| Compound | Symmetry | System | experimental value | Theory | Remark | Result |
|---|---|---|---|---|---|---|
| amorphous SiO2 with 4.1 OH per nm² | - | (cyclopentadienyl)tris(dimethylamido)hafnium adsorbed on a full inhibitor layer of trimethoxy(propyl)silane (bound by Si(nPr)(OMe)3 + H* → SiC5H13O2* + CH4O; 2.8 per nm²), less one molecule per cell,, 1.45 nm² cell | - | transition-state theory on optB88-vdW//r²SCAN+rVV10 | not checked against measurements; one patch of a glass that a learned potential made; the adsorbed precursor has a lower state, perhaps behind a barrier; the slab has a lower form; with estimated vibrations | Arrhenius activation energy of molecular desorption (250 °C) 1.17 eV; log10 of the rate constant of molecular desorption in s⁻¹ (150 °C) 5.2; log10 of the rate constant of molecular desorption in s⁻¹ (250 °C) 7.9; log10 of the rate constant of molecular desorption in s⁻¹ (350 °C) 9.6 |
| a single Rh adatom on bare WC(0001), ending in W | - | - | - | r²SCAN+rVV10 | this method missed its lab check on barriers | hopping diffusion barrier in the easiest direction 0.666 eV |
| [Ce(NO3)(H2O)8]²⁺ complex in water | - | capped square antiprismatic, doublet, ligand bound by 1 O; ligand, in any protonation state: nitrate | - | B3LYP-D4/C-PCM with no outer waters | - | bond length from Ce to the ligand's O 2.666 Å; shortest bond length from Ce to water 2.578 Å; longest bond length from Ce to water 2.616 Å |
| β-Ga2O3 (C2/m) with Br on 2.78% of the O sites (1.6×10²¹ cm⁻³) | - | periodic array of neutral dopants, site beside 3 Ga (1 of them tetrahedral), at the undoped r2SCAN lattice, no spin-orbit coupling | - | TASK on r²SCAN geometries | the same calculation in HSE06 missed its lab check; forms that distort the whole host were lower | Fermi level above the valence band edge 5.194 eV; rise of the absorption edge 1.151 eV; optical effective mass of the electrons 0.497 m_e; unscreened plasma energy 2.10 eV |
| diamond cubic silicon | - | selenium-nitrogen pair (Se_Si–N_Si), charge +1, atom: Si with 1 N at 1.83 Å and 3 Si at 2.35 to 2.43 Å, 1.8 Å from the defect | - | HSE06 ΔSCF on r²SCAN geometries | such values missed their lab check; one k-point can split like atoms by about 0.3 eV; the frozen core may make Si's shifts 10 to 20% too large | core-level Si 2p binding-energy shift (relative to the perfect crystal) 1.19 eV |
| a single Re adatom at an A step (with a square microfacet) of Re(0001) | - | - | - | transition-state theory on r²SCAN+rVV10 | this method missed its lab check on barriers | rate per path of descending the step by a hop (25 °C) 1.7e-12 s⁻¹; rate per path of descending the step by a hop (100 °C) 1.3e-07 s⁻¹; rate per path of descending the step by a hop (250 °C) 0.048 s⁻¹; rate per path of descending the step by a hop (400 °C) 59 s⁻¹ |
| a regular O atom near the interface of amorphous Al2O3 on amorphous In3GaZn2O8 | - | 0.1 Å into the amorphous In3GaZn2O8 from interface 1, total charge +1, reaction: O-H → H on another O, sought towards the channel's middle | - | r²SCAN | one path at one site in one model; only H's modes are counted; not checked against measurements | zero-point correction to the forward barrier (with hydrogen) -0.139 eV; zero-point correction to the forward barrier (with deuterium) -0.098 eV; zero-point correction to the reverse barrier (with hydrogen) -0.131 eV; zero-point correction to the reverse barrier (with deuterium) -0.093 eV; zero-point correction to the reaction energy (with hydrogen) -0.008 eV; zero-point correction to the reaction energy (with deuterium) -0.006 eV |
| Mg3Ru2 | P4132 | cell and coordinates from the r²SCAN meta-GGA | - | LAK + Boltzmann transport with a constant relaxation time | the same calculation in r2SCAN missed its lab check on Hall coefficients for a constant mean free path; the mean Hall coefficient's sign depends on the scattering that is assumed | ordinary weak-field Hall coefficient at 295 K (negative if electron-like) -1.28 ×10⁻¹⁰ m³/C |
| bare Mo(110) slab | - | inhibitor layer of 3-hexyne (bound by hexyne → C6H9* + ½ H2), grafting density 0.7 molecules/nm², 1.54 nm² simulation cell | - | r²SCAN+rVV10 | - | fraction of the surface covered by the molecules' van der Waals spheres 0.22; diameter of the widest opening 8.5 Å; mean height of the molecules' top atoms above the surface 4.7 Å |
| bond cleavage in gaseous SOF⁻ yielding SO⁻ and a neutral F atom | - | - | - | ωB97M-V//ωB97X-D3(BJ) | not checked against measurements | dissociation energy at 0 K 3.92 eV |
| splitting of a free LaCl3(PH3) molecule into neutral LaCl2(PH3) and Cl fragments | - | - | - | PBE0-D3(BJ)//ωB97X-D3(BJ) | not checked against measurements | bond dissociation energy at 0 K 5.34 eV |
| a-InGaZnO4 model prepared by cooling at 270 K/ps | - | In atom (bonded to 5 O; 2.18 Å from the defect) at an O vacancy (charge +2; the missing O was bonded to 2 In and 2 Zn; nearest metals In at 2.2 Å, In at 2.4 Å, Zn at 2.7 Å, Zn at 2.9 Å and Zn at 3.1 Å) | - | r²SCAN | not checked against measurements; a learned potential made the glass; without the cell's charged background, about 0.2 eV higher per unit of positive charge; with the core hole its sign may differ | initial-state In 1s binding-energy shift (relative to its element's mean in the defect-free film) 0.34 eV; initial-state In 1s binding-energy shift (relative to the same atom without the defect) 0.32 eV |
| Al3Li | Pm-3m | V_Al-V_Li divacancy | - | RPBE + transition-state theory with r²SCAN vibrations | the same calculation in r2SCAN missed its lab check on diffusion in compounds; its lowest form is 2 × Li vacancy plus Li on Al's site | log10 of the defect's own diffusion coefficient in cm²/s at 300 °C -7.4 |
| amorphous Si3N4 with surface densities of 4.3 NH2 and 4.3 NH per nm² | - | reaction N-H* + Ru(tmm)(CO)3 → N-Ru(CO)3(tmm·H)* (Ru(tmm)(CO)3 = tricarbonyl(trimethylenemethane)ruthenium) at a full inhibitor layer of butanoic acid (bound by nPrCOOH + NH2* → C4H7O2* + NH3; 4.3 per nm²), less one molecule per cell,, 1.16 nm² supercell, gas pressure 10 Pa | - | transition-state theory on ωB97M-V//r²SCAN+rVV10 | not checked against measurements; its edge-sharing tetrahedra may be unusually reactive; no saddle was found; one patch of a glass that a learned potential made; the product can fall back, so it assumes a further step that takes 1 s; the products lie above the transition state; the slab has a lower form; with estimated vibrations | log10 of the net rate per site in s⁻¹, ignoring competing reactions (150 °C) -26.6; log10 of the net rate per site in s⁻¹, ignoring competing reactions (250 °C) -24.1; log10 of the net rate per site in s⁻¹, ignoring competing reactions (350 °C) -22.4 |
| amorphous Ga-Zn-O with Ga:Zn = 1:5 | - | O atom (bonded to 3 Zn; 1.80 Å from the defect) at interstitial H (charge -1; as a hydroxyl; nearest metals Zn at 2.4 Å, Zn at 2.4 Å, Zn at 2.6 Å, Zn at 2.6 Å and Zn at 3.3 Å) | - | r²SCAN | not checked against measurements; a learned potential made the glass; it may ionize in a larger cell; metals trap two of the electrons, and in HSE06 such forms are almost never as stable as charge +1; includes a lasting rearrangement of the glass; without the cell's charged background, about 0.2 eV higher per unit of positive charge; with the core hole its sign may differ | initial-state O 1s binding-energy shift (relative to its element's mean in the defect-free film) -0.18 eV; initial-state O 1s binding-energy shift (relative to the same atom without the defect) 0.19 eV |
| MeOH adsorbed on bare bixbyite Y2O3(111) | - | coverage 0.52 per nm², reacted: split into CH3O (on Y) and H (on O), 1 O-H bond opened | - | r²SCAN+rVV10 | other products may be lower | reactive adsorption energy from the gas (negative if exothermic) -2.45 eV |
| complex formation in water (C2H3O3⁻ + [Ru(H2O)6]³⁺ ⇌ [Ru(C2H3O3)(H2O)4]²⁺ + 2 H2O) | - | ligand, in any protonation state: glycolate | - | ωB97M-V/SMD//B3LYP-D4 with 12 explicit outer waters | this method missed its lab check; the method's mean absolute error on like measurements is 1.8 log units | log10 of the binding constant at 25 °C 5.7; standard Gibbs energy of reaction at 25 °C -32.7 kJ/mol |
| gas-phase dissociative electron attachment e⁻ + Se(iPr)2 → Se(iPr)⁻ + iPr | - | - | - | r²SCAN-D4//ωB97X-D3(BJ) | not checked against measurements | thermochemical threshold energy at 0 K 0.49 eV |
| second intermediate in the aqueous cleavage of the Si-O bond of Si(OH)2F-OSiH3 (a cluster model of SiO2) by HF with H3O⁺ | - | 3 further explicit waters, etchant at 1 mol/L, its parts already together, associative path; at this point: adduct | - | B3LYP-D4/C-PCM | - | Si-O distance (bond to the leaving group) 1.863 Å |
| isolated neutral Ga–Re atom pair | - | lowest-lying state found, measured from the free-atom dissociation limit | - | scalar-relativistic r²SCAN | not checked against measurements | interaction energy (0.35 Å apart) 8076.7 eV; interaction energy (0.4 Å apart) 5469.0 eV; interaction energy (0.45 Å apart) 3837.6 eV; interaction energy (0.5 Å apart) 2758.7 eV; interaction energy (0.6 Å apart) 1457.3 eV; interaction energy (0.7 Å apart) 793.8 eV |
| amorphous In-Zn-O with In:Zn = 5:1 | - | In atom (neighbours O at 2.05, 2.12, 2.22 and 2.34 Å; nearest metal In at 3.24 Å; 3.77 Å from the defect) with the most spin in its sphere at an O vacancy holding one H (charge 0; as H on metal; the missing O was bonded to 3 In and 1 Zn; nearest metals Zn at 2.1 Å, In at 2.1 Å, In at 2.2 Å, In at 2.4 Å and In at 3.4 Å) | - | r²SCAN | a learned potential made the glass; it may ionize in a larger cell; this form is never the stable one in HSE06 | net s spin on the atom (in its PAW sphere) 0.133 electrons; net p spin on the atom (in its PAW sphere) 0.087 electrons; net d spin on the atom (in its PAW sphere) 0.000 electrons |
| amorphous InGaZnO_x (In/Ga/Zn molar ratio 2/2/1) | - | Ga atom (bonded to 4 O; to 5 O without the defect; 3.77 Å from the defect) at interstitial H (charge +1; as a hydroxyl; nearest metals In at 2.4 Å, In at 2.6 Å, Ga at 2.7 Å, In at 3.1 Å and In at 3.3 Å) | - | HSE06 on r²SCAN geometries | such values missed their lab check; a learned potential made the glass; includes a lasting rearrangement of the glass | quadrupole coupling C_Q of ⁷¹Ga -18.2 MHz |
| one H substituting for O in amorphous In-Ga-Zn oxide (In:Ga:Zn = 5:1:6) | - | site mean | - | HISS + transition-state theory with r²SCAN prefactors | a learned potential made the glass; not checked against measurements; in r2SCAN it would probably ionise first at some sites | log10 of the lowest-barrier hop's rate per second (charge +1, H moves among the metals, at 100 °C) -6.2; log10 of the lowest-barrier hop's rate per second (charge +1, H moves among the metals, at 250 °C) -0.7; log10 of the lowest-barrier hop's rate per second (charge +1, H moves among the metals, at 400 °C) 2.3 |
| CaPd5 | P6/mmm | - | a = 5.147, c = 4.224 Å (diffraction) | RPBE | - | lattice constant a 5.402 Å; lattice constant c 4.5106 Å |